We ran r2SCAN meta-GGA on MoCu6Al in No. 123 and found that its density of electronic states g(E) within roughly 0.2 eV on either side of the Fermi level is 0.352 states/eV per atom. When FeP4 in C2221 is calculated with DFT-LDA, the volume is 13.6 Å3/atom. Measurements on it find a volume of 14.13 Å³/atom (diffraction). We ran PET-MAD-S 1.6 (machine-learned potential) on ScZrSi2Bi2 in P4mm and found that its lowest zone-centre optic mode frequency (negative when imaginary) is 64.15 cm-1. We ran HSE06 hybrid DFT on CaO2 in No. 33 (-3% (001) biaxial strain) and found that its computed electronic band gap is 5.85 eV. When SrMg2Ti2O7 in Imm2 (at 4 GPa) is calculated with HSE06 hybrid DFT, the volume is 10.8 Å3/atom. We ran DFT (PBEsol) on LaLuNb2O8 in Cm (+1% biaxial strain in the (001) plane) and found that its computed electronic band gap is 2.80 eV. We ran MACE-MPA-0 (machine-learned potential) on Cs2KOI in No. 123 and found that its formation energy per atom is -1.30 eV/atom. We ran DFT (PBEsol) on Mg2ZrO4 in No. 55 and found that its static k value is 18.9. When TiMoGe2Si2 in No. 38 is calculated with HSE03, the volume is 14.4 Å3/atom. When GeSiC in No. 156 (external pressure of 1.5 GPa) is calculated with r2SCAN meta-GGA, the c-axis resistivity–mean free path product is 25.97 10⁻¹⁶ Ω m². When CsRb3Te2 in No. 115 is calculated with r2SCAN+D3(BJ), the computed electronic band gap is 2.20 eV. When Sc2Ti3Ir in No. 166 is calculated with DFT-LDA, the density of electronic states g(E) within roughly 0.2 eV on either side of the Fermi level is 2.305 states/eV per atom, the degree of spin polarisation around EF is 2.07 % and the largest single-site spin moment (m_max) is 0.153 Bohr magnetons. When Bi3SbSSeTe4 in No. 8 is calculated with SevenNet-0+D3(BJ) (machine-learned potential), the modulus of rigidity (Hill average) is 10.39 GPa, the Young's modulus (Voigt–Reuss–Hill average) is 28.38 GPa, the maximum zone-centre vibrational frequency of the computational cell is 198.2 cm-1 and the Poisson's ratio from the Hill-averaged bulk and shear moduli is 0.366. When ZnSe (uniaxially strained by +2.25% along [110], zero transverse strain) is calculated with DFT (PBEsol) (remark: doubtful), the ε∞ (isotropic average) is 7.515 and the isotropically averaged refractive index n(λ → ∞) is 2.741. Experiment gives unstrained ZnSe (F-43m) an electronic permittivity of 6.2 and a refractive index of 2.6138 (polycrystal, at 600 nm, 293 K). When LuTeCl in No. 129 is calculated with DFT (PBEsol), the lowest zone-centre optic mode frequency (negative when imaginary) is 62.69 cm-1. We ran DFT-LDA on Cs2AgBiBr6 double perovskite (external pressure of 4 GPa) and found that its computed electronic band gap is 0.94 eV. When Cs2AgBiBr6 (double perovskite, Fm-3m) at ambient pressure is measured, the band gap is 2.19 eV.